How well do first-principles methods describe K3As (P63/mmc)?

Formation energy
- calculated, PET-OMAD-S+D3(BJ) (machine-learned potential): -0.373 eV/atom
- calculated, PBEsol: -0.321 eV/atom
- calculated, HSE06+D3: -0.443 eV/atom
- calculated, vdW-DF3-opt2: -0.388 eV/atom
- calculated, r2SCAN: -0.464 eV/atom
- calculated, r2SCAN+rVV10: -0.469 eV/atom
- calculated, vdW-DF-cx: -0.356 eV/atom
- experiment: -186.2 kJ/mol, or -0.4825 eV/atom (formation enthalpy, 298 K)
- experiment: -190 kJ/mol, or -0.48 eV/atom (formation enthalpy, 298 K, thermochemical tables)

Lattice constant c
- calculated, LDA: 9.952 Å
- calculated, PBEsol: 10.19 Å
- experiment: 10.22 Å (D0_18)
- experiment: 10.222 Å (Na3As type)
- experiment: 10.242 Å (hexagonal)
- experiment: 10.24 Å (DO18)